Calculated properties

Al$_3$C$_4$Si$_2$Ti$_3$ (P-3m1, no. 164) | DFT-HSE06 | density of states within about 0.4 eV of the Fermi level: 0.183 states/eV per atom
SrLa3Zn2 (P4/mmm), Mg substituting for Zn, 1 in 8 | BEEF-vdW | density of states within about 0.4 eV of the Fermi level: 1.261 states/eV per atom
Co$_8$Fe (I4/mmm, no. 139) | vdW-DF-cx+SOC | net magnetic moment: 1.7 μB per atom
CuMo$_4$NbPt$_2$ (P-4m2, no. 115) | DFT-r2SCAN | density of states within about 0.4 eV of the Fermi level: 0.723 states/eV per atom
Cd$_5$Hg$_3$Se$_4$Te$_4$ (Pm, no. 6), substitutional Cl on the Te site (site 1 of 4), 1 in every 8 substituted | vdW-DF-C09 (remark: doubtful: it includes the strain energy of another functional's geometry) | substitution energy: -0.4 eV
Nb3VAu2 (Amm2) | PET-OMat-S (machine-learned potential) | transverse speed of sound in a polycrystal: 2.000 km/s | elastic Debye temperature: 260.2 K
alpha-N$_4$Si$_3$ | DFT-r2SCAN | formation energy: -1.3 eV per atom [measured: formation enthalpy = -828.9 kJ/mol, or -1.227 eV/atom (α)]
Ag$_2$GeHgS$_2$Se$_2$(110) surface (Fmm2, no. 42), 14.4 Å thick | optPBE-vdW | electron affinity: 5.5 eV
Cl$_6$K$_2$SbTl (R3, no. 146) | HSE12s | theoretical widest gap near the Fermi level: 3.304 eV | theoretical gap between filled and empty levels: 3.304 eV
HfO$_6$V$_2$ (C2/m, no. 12) | DFT-r2SCAN | hole mass (harmonic mean over directions): 2.977 m_e | largest spin moment on one atom: 0.798 μB
Ruddlesden–Popper K$_2$O$_7$SrTa$_2$, neutral O-site vacancy (site 3 of 3), 24-site supercell | DFT-r2SCAN (remark: doubtful) | net spin moment of the cell: 0.123 μB | largest spin moment on one atom: 0.013 μB
CdHg2Zn2Te5 (C2), (100) surface, 5.0 Å film | DFT-HSE06 | theoretical band gap: 2.6 eV
4H-Ge (P63/mmc) | DFT-PBEsol | volume: 23 Å³ per atom [measured: Ge (Fd-3m): volume = 22.64 Å³/atom (298 K, diffraction)]
Ta2Ni2GeSi (Pmc21), (010) surface, 14.1 Å film | DFT-HSE06 (remark: doubtful: it includes the strain energy of another functional's geometry) | surface energy: 2.7 J/m²
GaTi$_3$ (Pmmn, no. 59) | WC | density of states within about 0.2 eV of the Fermi level: 0.929 states/eV per atom
Al$_3$GaInSb$_5$(11-20) surface (R3m, no. 160), 8.8 Å thick | DFT-HSE06 | mean distance to the nearest neighbour: 2.669 Å | distance between the film's outermost nuclei: 7.687 Å | shortest distance between two atoms: 2.642 Å
SrZn2Al6 (P4/mmm), neutral Sr vacancy, 36-atom cell, from the pure elements | r²SCAN+SOC | formation energy: 2.6 eV
Co$_2$Fe$_3$Pd(110) surface (P4/mmm, no. 123), 3.8 Å thick | DFT-HSE06 (remark: doubtful: it includes the strain energy of another functional's geometry) | surface energy: 2.1 J/m²
AsSc$_5$Te$_5$(100) surface (C2/m, no. 12), 18.1 Å thick | DFT-HSE06 | work function: 3.8 eV
BiInMg$_2$ (Pmmn, no. 59), substitutional Cd on the In site, 1 in every 8 substituted | DFT-HSE06 | density of states within about 0.4 eV of the Fermi level: 0.395 states/eV per atom
Co$_3$Cs$_2$S$_4$ (C2/m, no. 12), substitutional K on the Cs site, 1 in every 8 substituted | r²SCANh | theoretical widest gap near the Fermi level: 1.657 eV | theoretical gap between filled and empty levels: 1.657 eV | net spin moment of the cell: 36 μB | largest spin moment on one atom: 2.579 μB
AuBaO$_2$(11-20) surface (R-3m, no. 166), 6.3 Å thick | DFT-PBEsol | surface energy: 0.4 J/m²
Ga2Al2NP3 (Pm), Si substituting for Al (site 1 of 4), 1 in 8 | r²SCAN+SOC | theoretical widest gap near the Fermi level: 1.057 eV | theoretical gap between filled and empty levels: 0.000 eV
As$_2$Sc$_7$Te$_2$ (Imm2, no. 44), neutral Sc-site vacancy (5-fold site), 33-atom supercell, referenced to the pure elements | DFT-PBEsol | formation energy: 1.6 eV